formula  space group  system  functional  remark  result  experiment
antifluorite lithium selenide  -  (111)-oriented surface, 17.4 Å thin film  RPBE  -  specific surface energy 0.28 J m⁻²  -
ordered Sn₀.₂₅Si₀.₂₅Ge₀.₅  P3m1  -  PBE  -  density of electronic states g(E) within roughly 0.4 eV on either side of the Fermi level 0.112 states/eV per atom  -
Ni  Fm-3m  (111) surface, 10.2 Å film  LDA (VWN)  -  net spin moment 0.64 μ_B/atom  -
Mg1 S2 Se1 Zn2  P3m1  -  PBE  -  a 3.977 Å; unit cell dimension c 9.759 Å  -
SnPbSeTe  P4/nmm  (100) surface, 6.6 Å film  PBE  -  CBM depth below vacuum 3.97 eV  -
pyrite palladium diselenide  -  (010)-oriented surface, 12.7 Å thin film  PBEsol  -  work function φ 4.90 eV  PdSe2 (puckered pentagonal layered, Pbca): work function 4.88 eV (film, 20 layers, Kelvin probe force microscopy)
Ge1 Pd1 Ti1  P6̄2m  Sn on the Ge site (Sn_Ge) (next to 6 Pd and 3 Ti), sublattice concentration 1/9  MS2  doubtful: it includes the strain energy of another functional's geometry  substitutional energy 0.77 eV  -
skutterudite cobalt triantimonide  -  neutral Sb monovacancy (V_Sb), antimony-rich, 32 atoms/cell  AM05  doubtful: it includes the strain energy of another functional's geometry  formation energy 3.26 eV  -
cubic lithium sulphide  -  -  MACE-MPA-0+D3(BJ) (machine-learned potential)  -  V/N 14.6 Å³/atom  volume 15.62 Å³/atom (diffraction)
CsCl-type CoGa  -  (110)-oriented surface, 6.1 Å thin film  r2SCAN+rVV10  -  work function φ 4.94 eV  -
B2 Ir2 Zn1  I4/mmm  (101)-oriented surface, 5.8 Å thin film  PBE  -  work function φ 4.58 eV  -
Sn2Si2CGe3  Pm  -  RPBE  -  E_form 0.25 eV atom⁻¹  -
ordered AlAs₀.₅P₀.₅  Pmc2₁  (010)-oriented surface, 6.8 Å thin film  PBEsol  -  calculated bandgap 1.35 eV  -
Hf1 Pt1 S1 Se3  Pm  -  r2SCAN+rVV10  -  calculated energy gap between occupied and unoccupied states 0.124 eV  -
ordered Rb₀.₅K₀.₅Br₀.₅I₀.₅  R3m  neutral Br-on-I antisite (Br_I), 28-atom cell, μ_i = μ_i(pure element)  SevenNet-l3i5 (machine-learned potential)  -  formation energy -0.45 eV  -
ZrTaSe4  -  sheet  PBE  -  work function φ 4.88 eV  -